Computed values

r²SCAN gives AlSi3N5 (space group R3m) a V/N of 9.8 A^3/atom. r²SCAN gives EuTa2S6 (space group P-31m) a V/N of 24.1 A^3/atom. optB86b-vdW gives Cu2GeSb2S6 (space group Cm) a V/N of 23.8 A^3/atom. r²SCAN gives SrCaS2 (space group P4/nmm) a V/N of 25.4 A^3/atom. r2SCAN+U gives Cu5Al3F24 (space group C2/m) a V/N of 14.8 A^3/atom. r2SCAN+rVV10 gives Zn3NiTe5 (space group Pm) a V/N of 26.5 A^3/atom. r2SCAN+U predicts that InTiIrO5 (space group P-1) has a V/N of 11.5 A^3/atom. HSEsol predicts that Fr2AgInBr6 (space group Fm-3m) has a V/N of 33.0 A^3/atom. r2SCAN+rVV10 gives Sn3S4 (space group C2/m) a V/N of 24.2 A^3/atom. PBEsol gives Fe3BeSi2 (space group P-3m1) a V/N of 9.7 A^3/atom. r2SCAN+rVV10 predicts that LaAsTe (space group Pnma) has a V/N of 28.5 A^3/atom. When it is measured, the volume is 28.05 Å³/atom (153 K, diffraction). r2SCAN+rVV10 predicts that PtSiSb2 (space group Pca21) (nonmagnetic calculation) has a V/N of 21.8 A^3/atom. r2SCAN+rVV10 predicts that TlOsO3 (space group R-3) has a V/N of 16.3 A^3/atom. r2SCAN+rVV10 gives AuSbO2 (space group P21/c) a V/N of 14.8 A^3/atom. r²SCAN gives Tl2Cu4Co2S5 (space group I4/mmm) a V/N of 18.0 A^3/atom. r²SCAN predicts that thiospinel CuTi2S4 (space group Fd-3m) has a V/N of 17.8 A^3/atom. Experiment gives it a volume of 17.89 Å³/atom (293 K, diffraction). HSEsol gives Cu4SiTe4 (space group P2221) a V/N of 22.4 A^3/atom. r²SCAN gives BaCo2NbN3 (space group P21/m) a V/N of 13.8 A^3/atom. HSE06 gives Rb6As2TeSe3S4 (space group P-1) a V/N of 35.4 A^3/atom. r²SCAN predicts that Sr3WCr2MnCu2 (space group P-3m1) (nonmagnetic calculation) has a V/N of 24.9 A^3/atom. r²SCAN predicts that Ba2CaRuSb3 (space group P21/m) has a V/N of 34.3 A^3/atom. r²SCAN predicts that CaCuSeF (space group P4/nmm) has a V/N of 16.3 A^3/atom. r2SCAN+U gives Cu3WO5 (space group Pm) a V/N of 12.8 A^3/atom. r²SCAN gives Ba2CuZrN3 (space group Pmma) a V/N of 20.2 A^3/atom.